Computed values

NbMoO4 (No. 12), ε_biax = +2.4% in the (010) plane by PBEsol => average volume per atom 11.6 Å^3/atom
ordered W0.25Mo0.75S1.25Se0.75 (No. 8), ε_biax = +1.5% in the (100) plane by PBE+D3(BJ) => average volume per atom 18.7 Å^3/atom
Ga6AlP2As5 (No. 8), [100] axis strained uniaxially by -1% by PBE => average volume per atom 22.7 Å^3/atom
Cu3PAs (Pmm2) by PET-MAD-S 1.6 (machine-learned potential) => average volume per atom 16.0 Å^3/atom
Bi2Se3 (Pnma), -3% biaxial strain in the (010) plane by GFN1-xTB (tight binding) => average volume per atom 24.5 Å^3/atom [experiment: unstrained Bi2Se3 (Pnma): volume 28.11 Å³/atom (diffraction)]
MnAs (No. 194) by LDA => average volume per atom 13.9 Å^3/atom [experiment: MnAs (Pnma): volume 16.73 Å³/atom (diffraction)]
PbTi2SnO6 (No. 123), at p = 4.5 GPa by PBE => average volume per atom 12.1 Å^3/atom
ScGe2GaTe5 (P3m1) by LDA => average volume per atom 26.1 Å^3/atom
CdCo2O3 (No. 119) by MACE-MPA-0 (machine-learned potential) (remark: not the ground state) => average volume per atom 13.7 Å^3/atom
Li6CSe (No. 187), at p = 3 GPa by PET-OMAD-S (machine-learned potential) => average volume per atom 12.1 Å^3/atom
KSnS2 (No. 166), [0001] axis strained uniaxially by +1% by PET-OMat-S (machine-learned potential) => average volume per atom 26.2 Å^3/atom [experiment: unstrained KSnS2 (R-3m): volume 24.89 Å³/atom (diffraction)]
Pb2NiWO6 (No. 225) by MACE-MPA-0 (machine-learned potential) => average volume per atom 13.1 Å^3/atom
rocksalt CdS by PBEsol => average volume per atom 19.6 Å^3/atom [experiment: CdS (F-43m): volume 24.81 Å³/atom (diffraction)]
Sc3TaO7 (No. 20) by PBE => average volume per atom 12.0 Å^3/atom
KVTe2 (R3m) by SevenNet-0 (machine-learned potential) => average volume per atom 31.1 Å^3/atom
ZrSiO4 (No. 46) by PBEsol => average volume per atom 25.4 Å^3/atom [experiment: ZrSiO4 (I41/amd): volume 10.95 Å³/atom (diffraction)]
ordered Ga0.5Al0.5N (No. 8) by PBEsol => average volume per atom 10.9 Å^3/atom
Ga2Ge2O7 (No. 15) by PBE => average volume per atom 12.6 Å^3/atom
Ba2CaWS6 (No. 87), ε_biax = -3% in the (001) plane by PBEsol => average volume per atom 23.3 Å^3/atom
Ba2CoB6O12 (R-3) by PET-OMat-S (machine-learned potential) => average volume per atom 12.0 Å^3/atom [experiment: volume 11.51 Å³/atom (diffraction)]
B1-MoN (No. 225) by PET-OMat-S (machine-learned potential) => average volume per atom 10.2 Å^3/atom [experiment: MoN (P63mc): volume 10.01 Å³/atom (diffraction)]
CsOs2O6 (Fd-3m), at 12 GPa by PBEsol => average volume per atom 13.4 Å^3/atom
CaMg2 (P63/mmc) by MACE-MPA-0 (machine-learned potential) => average volume per atom 28.4 Å^3/atom [experiment: volume 28.62 Å³/atom (diffraction)]
rocksalt TiN (No. 225), [001] axis strained uniaxially by +0.8% by MEAM (force field) => average volume per atom 9.6 Å^3/atom [experiment: unstrained TiN (Fm-3m): volume 9.49 Å³/atom (diffraction)]
cubic SrF2 (Fm-3m) by PBE => average volume per atom 17.1 Å^3/atom [experiment: volume 15.54 Å³/atom (diffraction)]
Fe3P2O10 (No. 12), [100] axis strained uniaxially by -1% by MACE-MPA-0 (machine-learned potential) => average volume per atom 11.8 Å^3/atom
HfTaNb2N4 (No. 10), at p = 7.5 GPa by PET-OMAD-S (machine-learned potential) => average volume per atom 10.5 Å^3/atom
gray tin (Sn), ε_biax = -0.5% in the (001) plane by PBE => average volume per atom 36.6 Å^3/atom [experiment: unstrained Sn (Fd-3m): volume 34.19 Å³/atom (diffraction)]
MnPdNiIn (No. 216) by PET-OMat-S (machine-learned potential) => average volume per atom 15.3 Å^3/atom
ScHfMo2Ga2 (No. 38), [010] axis strained uniaxially by +3% by PET-OMAD-S (machine-learned potential) => average volume per atom 17.3 Å^3/atom
Ge5C3 (No. 156) by GFN1-xTB (tight binding) (remark: doubtful: this method may have relaxed the cell to another structure than the given one) => average volume per atom 17.3 Å^3/atom
TiWO5 (No. 38), ε_biax = -4.5% in the (100) plane by PBE => average volume per atom 12.2 Å^3/atom